r²SCAN gives NiRhSb2Te2 (No. 4) an E_form of -0.35 eV/atom.
r2SCAN+rVV10 predicts that LaEuSb (No. 139) has an E_form of -1.08 eV/atom.
r2SCAN+rVV10 gives Hg2Zr3Te8 (No. 166) an E_form of -0.68 eV/atom.
optB86b-vdW gives CsAs4O6Br (No. 191) an E_form of -1.42 eV/atom.
GGA-PBEsol gives Rh14Cu6Sn9 (No. 12) an E_form of -0.35 eV/atom.
GGA-PBEsol predicts that SmNi4Sb (No. 65) has an E_form of -0.43 eV/atom.
r²SCAN gives Ruddlesden–Popper NaNdTiO4 (No. 129) an E_form of -3.23 eV/atom.
r2SCAN+rVV10 gives La2CO2 (C2/m) an E_form of -2.59 eV/atom.
GGA-PBEsol predicts that ZrGeTe (No. 129) has an E_form of -0.88 eV/atom.
r²SCAN gives Ba2P2O7 (No. 15) an E_form of -3.00 eV/atom.
r²SCAN gives Mg2AlTaO6 (No. 146) an E_form of -3.12 eV/atom.
r²SCAN gives La2RhSi2 (No. 12) an E_form of -0.90 eV/atom.
r2SCAN+D4 gives YSF (P213) an E_form of -3.35 eV/atom.
r2SCAN+rVV10 predicts that Ca2HgN2 (No. 139) has an E_form of -0.73 eV/atom.
r2SCAN+rVV10 predicts that Ce2N3H (No. 156) (spin polarisation off) has an E_form of -1.31 eV/atom.
r2SCAN+rVV10 predicts that K2Ru3Rh3P5 (No. 119) has an E_form of -0.75 eV/atom.
r2SCAN+rVV10 predicts that MnCl2 (P-3m1) has an E_form of -1.67 eV/atom. When MnCl2 (R-3m) is measured, the formation enthalpy is -115 kcal/mol (298 K).
r²SCAN predicts that SrTa2O6 (No. 123) has an E_form of -3.28 eV/atom.
r2SCAN+rVV10 gives KAs4O6I (No. 191) an E_form of -1.40 eV/atom.
r²SCAN gives ZrGeSi2 (No. 63) an E_form of -0.33 eV/atom.
r2SCAN+rVV10 gives CsLaSe2 (R-3m) an E_form of -2.10 eV/atom.
GGA-PBEsol predicts that TiRe4RuN2 (No. 187) has an E_form of -0.53 eV/atom.
r2SCAN+rVV10 predicts that Ba2InO3Cl (No. 129) has an E_form of -2.66 eV/atom.
HSE predicts that Zn2BeTe3 (No. 44) has an E_form of -0.56 eV/atom.
r²SCAN predicts that hexagonal Laves phase Mn2Co3Ge (No. 194) has an E_form of -0.17 eV/atom.
r²SCAN gives SrMgSi2O6 (No. 2) an E_form of -3.15 eV/atom.
vdW-DF3-opt2 predicts that La2PBr2 (No. 164) has an E_form of -1.86 eV/atom.
r²SCAN gives Gd3Y2Pt2Pb (No. 12) an E_form of -0.85 eV/atom.
r²SCAN predicts that Sr2PdAu (No. 225) has an E_form of -0.66 eV/atom.
r²SCAN predicts that InGe2TaO8 (No. 15) has an E_form of -2.17 eV/atom.
r²SCAN gives TiNbPd8 (No. 25) an E_form of -0.47 eV/atom.
r²SCAN gives CsCl-type TiRu an E_form of -0.84 eV/atom. In the lab, it shows a formation enthalpy of -0.7981 eV/atom (calorimetry).